crystal  space group  case  method  remark  result  expt.
In4PAs3  Cm  -  GGA-PBEsol  without LO-TO splitting  highest-frequency Γ mode without LO–TO splitting 298 cm⁻¹  -
MoTi3Si3Ge  Pm  -  PET-MAD-S 1.6 (machine-learned potential)  without LO-TO splitting  highest-frequency Γ mode without LO–TO splitting 442 cm⁻¹  -
PtPd3Ni2Si3  Amm2  +2% uniaxial strain along [100]  LDA  -  calculated bandgap energy 0.00 eV  -
wurtzite CdS  P63mc  -1.2% uniaxial strain parallel to [0001]  mBJ  -  calculated lowest direct bandgap 2.778 eV  unstrained CdS (P63mc): band gap 2.4 eV (295 K)
Zn2CaPSb  Pmmm  -  PET-MAD-S 1.6 (machine-learned potential)  -  lowest zone-centre optic mode frequency (negative when imaginary) -33.60 cm⁻¹  -
NbTaLi2O6  R3  -  GGA-PBE  doubtful  conduction-band effective mass 1.43 mₑ  -
B-Ta2O5  -  (001) plane strained biaxially by +2.4%  GGA-PBEsol  doubtful  conduction-band effective mass 1.79 mₑ  -
NbPI  P-6m2  -  GGA-PBE  -  density of states within about 0.2 eV of the Fermi energy 0.953 states/eV per atom  -
TaNb3C4  P-6m2  -  revPBE  doubtful  density of states within about 0.2 eV of the Fermi energy 0.429 states/eV per atom  -
HgCd5Se6  Cm  +2.4% uniaxial strain parallel to [100]  GGA-PBEsol  -  largest Se–ligand distance in the first coordination shell 2.670 angstrom; mean ε_trans -0.878 %  -
Cu2ScAlO4  P-3m1  -  GGA-PBE  -  calculated bandgap energy 1.78 eV  -
SnSiC2  P63mc  P3m1 ordered phase, 50% dissimilar pairs  GGA-PBE  -  total energy with respect to the P3m1 configuration with 25% unlike-atom pairs -17.32 meV per atom  -
Ta2S5  Pmmn  -  GGA-PBEsol  -  D_calc 4.646 g/cm^3; average nearest-neighbor distance 2.256 angstrom; cell length a 4.573 angstrom; b lattice parameter 14.57 angstrom; average S-site bond length (first coordination sphere) 2.552 angstrom  -
TiZrCa2O6  Amm2  -  GGA-PBE  -  heat of formation -3.16 eV per atom  -
ZnBe5O6  Cm  -  HSEsol  -  calculated lowest direct bandgap 6.511 eV  -
CrRbF4  P4/mbm  -  r²SCAN  -  net magnetization 0.00 μ_B/atom  -
willemite-II Si3N4  -  -  PBE+D3(BJ)  doubtful: it includes the strain energy of another functional's geometry  heat of formation -1.13 eV per atom  Si3N4 (P63): formation enthalpy -828 kJ/mol (powder, 298.15 K, fluorine combustion calorimetry)
10H-ZnS  P63mc  initial symmetry P63mc  HSE06@PBE  -  calculated bandgap energy 3.34 eV  ZnS (phase not stated): band gap 3.66 eV (300 K)
cubic perovskite HfPbO3  -  -  LAK  -  calculated bandgap energy 3.10 eV  HfPbO3 (perovskite, Pbam): band gap 3.4 eV (optical measurement)
SnHf3O8  Cmmm  -  GGA-PBE  -  calculated bandgap energy 2.11 eV  -
AlInPAs  P3m1  -  GGA-PBEsol  -  calculated lowest direct bandgap 0.560 eV  -
AgHgAsTe3  Cc  -  r²SCAN  -  volume 30.8 Å³/atom  -
Ti5CoSb2  I4/mcm  +1.5% biaxial strain in the (100) plane  GGA-PBE  -  c 5.143 angstrom; D_calc 6.341 g/cm^3; average nearest-neighbor distance 2.620 angstrom; shortest Co–X distance (X in the first shell) 2.571 angstrom; largest Co–ligand distance in the first coordination shell 2.576 angstrom; strain component in the direction normal to (100) -1.069 %  -
Ti3BaO6  P4/mmm  -  GGA-PBE  -  heat of formation -2.66 eV per atom  -